DFT results

We ran DFT (PBE) on w-boron nitride and found that its volume is 6 Å³/atom. Measurements on BN (F-43m) find a volume of 5.91 Å³/atom (diffraction). We ran MACE-MPA-0+D3(BJ) (machine-learned potential) on Ti<sub>2</sub>Si<sub>2</sub>N<sub>4</sub>SO (space group Cm) and found that its volume is 13 Å³/atom. We ran SevenNet-0 (machine-learned potential) on Sr<sub>2</sub>TiRuO<sub>6</sub> (space group I4/m) (uniaxial strain ε = -1.5% along [001]) and found that its volume is 12 Å³/atom. We ran PET-MAD-S 1.6 (machine-learned potential) on MgCd<sub>2</sub>ZnS<sub>4</sub> (space group P3m1) (uniaxial strain ε = -2.4% along [11-20]) and found that its volume is 23 Å³/atom. When Tb3MnNi3 (space group P21/m) is calculated with DFT (PBE), the volume is 19 Å³/atom. We ran DFT (PBE) on Cd<sub>5</sub>Zn<sub>5</sub>S<sub>2</sub>Se<sub>8</sub> (space group Cm) and found that its volume is 26 Å³/atom. When O6 Ru1 Sn1 Sr2 (space group I4/m, tetragonal) (uniaxial strain ε = +1.5% along [110]) is calculated with DFT (PBE) (remark: not the ground state), the volume is 13 Å³/atom. When Cd<sub>2</sub>STe (space group P3m1) (-0.75% biaxial strain parallel to (0001)) is calculated with Stillinger-Weber (force field), the volume is 29 Å³/atom. When Hf2ZrS6 (space group R-3) (+0.75% biaxial strain in the (0001) plane) is calculated with PBE+D3(BJ), the volume is 22 Å³/atom. We ran DFT (PBEsol) on SnTeO4 (space group Cmmm) (at 15 GPa) and found that its volume is 12 Å³/atom. When Nb8Ni2SiSb (space group P422) is calculated with DFT (r2SCAN), the volume is 17 Å³/atom. We ran SevenNet-l3i5 (machine-learned potential) on cesium antimony iodide (space group P-3m1) (+1.6% biaxial strain parallel to (0001)) and found that its volume is 52 Å³/atom. In the lab, unstrained Cs3Sb2I9 (P-3m1) shows a volume of 46.04 Å³/atom (diffraction). When CoAuCu2Sn4 (space group P3m1) (-1% uniaxial strain along [11-20]) is calculated with PET-OMat-S (machine-learned potential), the volume is 20 Å³/atom. When InGaP<sub>2</sub> (space group P3m1) (+1.6% biaxial strain parallel to (0001)) is calculated with DFT (PBEsol), the volume is 23 Å³/atom. When TaNb2CN2 (space group Immm) is calculated with DFT (PBE), the volume is 11 Å³/atom. We ran DFT (PBEsol) on PbSnSe<sub>2</sub> (space group R-3m) and found that its volume is 27 Å³/atom. When BaMnPBi (space group I4/mmm) is calculated with DFT (PBE) (remark: not the ground state), the volume is 28 Å³/atom. When Cs<sub>2</sub>AuBiBr<sub>6</sub> (space group P4/mmm) is calculated with WC, the volume is 36 Å³/atom. When phosphorus tribromide (space group P6<sub>3</sub>) (+0.5% biaxial strain parallel to (0001)) is calculated with rev-vdW-DF2, the volume is 32 Å³/atom. We ran PET-OMAD-S (machine-learned potential) on Ti (space group P6/mmm) (+2% biaxial strain in the (10-10) plane) and found that its volume is 17 Å³/atom. In the lab, unstrained Ti (P63/mmc) shows a volume of 17.66 Å³/atom (diffraction). When MgZnO<sub>2</sub> (space group P3m1) (ordered, space group P3m1, 33% unlike pairs) is calculated with rigid-ion Morse (force field), the volume is 12 Å³/atom. We ran GFN1-xTB (tight binding) on Ga<sub>3</sub>AlAs<sub>3</sub>Bi (space group Amm2) and found that its volume is 27 Å³/atom. When KNaTa<sub>2</sub>O<sub>6</sub> (space group P4/mmm) is calculated with SevenNet-l3i5 (machine-learned potential), the volume is 13 Å³/atom. When In<sub>2</sub>AlAs<sub>3</sub> (space group P3m1) is calculated with DFT (r2SCAN), the volume is 27 Å³/atom. When TcO2 (space group P42/mnm) is calculated with DFT (PBEsol), the volume is 10 Å³/atom. When La2PdZn (space group P4/mmm) is calculated with PET-OMat-S (machine-learned potential), the volume is 26 Å³/atom. We ran DFT-LDA on Sr<sub>2</sub>TiHfO<sub>6</sub> (space group P4/mmm) and found that its volume is 12 Å³/atom. We ran MACE-MPA-0 (machine-learned potential) on ZnCdTe<sub>2</sub> (space group P-4m2) and found that its volume is 33 Å³/atom. We ran PBE+D3(BJ) on monoclinic niobium ditelluride (space group C2/m) (-0.8% biaxial strain parallel to (001)) and found that its volume is 24 Å³/atom. Measurements on unstrained NbTe2 (C2/m) find a volume of 26.20 Å³/atom (diffraction). When hcp rhenium (-0.75% biaxial strain parallel to (0001)) is calculated with PET-OMAD-S (machine-learned potential), the volume is 14 Å³/atom. As measured, unstrained Re (P63/mmc) has a volume of 14.71 Å³/atom (diffraction). When Au<sub>4</sub>CuIn<sub>2</sub>Sn (space group Pmm2) is calculated with DFT (r2SCAN), the volume is 20 Å³/atom. We ran PET-MAD-S 1.6 (machine-learned potential) on beta-molybdenum digermanide (+0.5% biaxial strain parallel to (001)) and found that its volume is 15 Å³/atom. In experiments on unstrained MoGe2 (Pnma), the volume is 15.65 Å³/atom (diffraction).